Calculated properties

V4CoZn (space group P4/mmm, #123) | PET-OMat-S (machine-learned potential) | frequency of the lowest Γ-point optical mode (negative values denote imaginary frequencies) 66.45 cm-1
Lu2FeZnO6 (space group R-3) | HSE06 | maximum local spin moment 1.913 μ_B
La3Ni2Au2 (space group C2/m, #12) | AM05 (remark: doubtful: it includes the strain energy of another functional's geometry) | formation energy per atom -0.51 eV atom⁻¹
ordered Cs0.25K0.75H (space group I4/mmm, #139), +0.8% (001) biaxial strain | PET-OMat-S+D3(BJ) (machine-learned potential) | energy relative to the unstrained structure 0.324 meV/atom | mean in-plane normal stress in the tension-positive convention 0.257 GPa
ordered Mg0.5Cd0.5Se0.5S0.5 (space group Pmm2, #25), -1.5% (001) biaxial strain | HSE03 | computed smallest direct gap 1.706 eV | energy relative to the unstrained structure 4.109 meV/atom | mean in-plane normal stress in the tension-positive convention -2.180 GPa
tetragonal Cu2CdGeSe4 | PBEsol+D3 (remark: doubtful: it includes the strain energy of another functional's geometry) | formation energy per atom -0.30 eV atom⁻¹
chalcopyrite AgInSe2 | HISS | computed bandgap energy 1.42 eV [experimental value: band gap 1.24 eV (chalcopyrite, 300 K)]
Ca2CoO3 (space group Immm, #71) | HSE06 | net spin moment 0.17 μB per atom
ordered Mg0.4Hg0.4Zn0.2S (space group R3m, #160) | r²SCAN | computed bandgap energy 0.91 eV
Li2SiS3 (space group Cmc21), at 6 GPa | r²SCAN (remark: doubtful: two programs disagree under PBEsol) | b-axis lattice constant 6.473 angstrom [experimental value: Li2SiS3 (Cmc21): a = 11.664, b = 6.735, c = 5.926 Å (300 K, powder X-ray diffraction, on the paper's own axes)]
CClF3 (space group Cmc21, #36), external pressure of 2 GPa | BLYP+D3(BJ) (remark: without LO-TO splitting) | highest optical phonon frequency at Γ 1078 cm-1
CrNi2Ag (space group P4/mmm, #123) | r²SCAN | density of states within about 0.2 eV of the Fermi energy 0.826 states/eV per atom | Fermi velocity averaged over the Fermi surface 3.188 10⁵ m/s
BeCdSSe (space group Pmc21) | HSE06 | computed bandgap energy 2.99 eV
BaSiSe3 (space group C2/m, #12) | HSEsol | volume per atom 27.9 Å³/atom
MgSe2 (space group Pnnm, #58) | PBEsol (remark: without LO-TO splitting) | highest optical phonon frequency at Γ 273 cm-1
Nb6CN5 (space group R32, #155) | LDA | formation energy per atom -1.56 eV atom⁻¹
AlB5N6 (space group R3, #146) | PET-OMAD-S (machine-learned potential) | elastic stiffness c44 239.6 GPa | Poisson's ratio (Hill) 0.187 | hardness (Vickers, empirical estimate) 38.39 GPa | longitudinal acoustic velocity (polycrystalline average) 13.79 km/s | speed of sound (shear waves, polycrystal) 8.554 km/s | elastic Debye temperature θD 1499 K
Ba2CN2Br2 (space group C2/m, #12), -1.5% (001) biaxial strain | DD-RSH-CAM+SOC | computed bandgap energy 6.46 eV
RuIr3 (space group Cmmm) | PBEsol | volume per atom 13.9 Å³/atom
Sr4Sb3AsH4 (space group Cm) | SevenNet-0+D3(BJ) (machine-learned potential) (remark: doubtful: it relaxed to a cell whose proportions differ from the given one's by over 8%) | volume per atom 23.1 Å³/atom
ordered Rb0.5K0.5CdAs (space group P4mm, #99) | PBEsol | frequency of the lowest Γ-point optical mode (negative values denote imaginary frequencies) 59.04 cm-1 | directionally averaged lattice thermal conductivity κL at 300 K 1.676 W/(m K) | lattice thermal conductivity κ⊥ (normal to c) at 300 K 2.123 W/(m K) | c-axis κ_lat at 300 K 0.781 W/(m K) | mean phonon thermal conductivity κph at 300 K, excluding phonon-isotope scattering 1.682 W/(m K)
Ta4Al2CN (space group P-3m1, #164) | PBEsol | volume per atom 13.8 Å³/atom
cubic Zr2C | r²SCAN | formation energy per atom -0.79 eV atom⁻¹
InGaAlN3 (space group Cm, #8) | vdW-DF-cx (remark: doubtful) | hole conductivity effective mass (directional harmonic mean) 0.401 m0